First-principles data

| Formula | Space group | Case | Functional | Result | lab value |
|---|---|---|---|---|---|
| Cd3Hg2ZnSe6 | Pm | - | r²SCAN | lattice constant a 7.435 Å; lattice constant b 4.286 Å; lattice constant c 10.53 Å | - |
| RuNi2Ga3 | P4/mmm | Au substituting for Ni, 1 in 8 | r²SCAN | lattice constant a 3.032 Å; lattice constant c 8.410 Å; mean distance from the doped site to its 14 nearest neighbours 2.777 Å; change in volume per atom 2.980 % | - |
| Ba2PI | R-3m | - | HSE06 | lattice constant a 4.747 Å; lattice constant c 25.02 Å; density 4.414 g/cm³; mean distance to the nearest neighbour 3.330 Å; shortest distance between two atoms 3.199 Å | a = 4.68, c = 24.69 Å (anti-α-NaFeO2 type), density 4.48 g/cm³ (anti-α-NaFeO2 type) |
| Ga6AlP4As3 | Imm2 | Zn_Ga defect (site 6 of 6), 1 in 12 | r²SCAN | lattice constant a 3.911 Å; lattice constant b 3.923 Å; lattice constant c 38.83 Å; mean distance from the doped site to its 4 nearest neighbours 2.371 Å; change in volume per atom -0.212 % | - |
| Au2As4OF23 | P1 | - | r2SCAN+D3(BJ) | lattice constant a 5.825 Å; lattice constant b 8.405 Å; lattice constant c 8.711 Å | - |
| HfSiC2 | P-4m2 | Sb_Si defect, 1 in 8 | r²SCAN | lattice constant a 3.311 Å; lattice constant c 4.892 Å; mean distance from the doped site to its 4 nearest neighbours 2.194 Å; change in volume per atom 2.653 % | - |
| Ba2Ag4Zn3Ga | P-4m2 | - | r²SCAN | lattice constant a 4.724 Å; lattice constant c 10.46 Å | - |
| Ba2ZnReO6 | Fm-3m | - | r²SCAN | lattice constant a 8.102 Å | a = 8.09 Å (90 K, synchrotron X-ray powder diffraction) |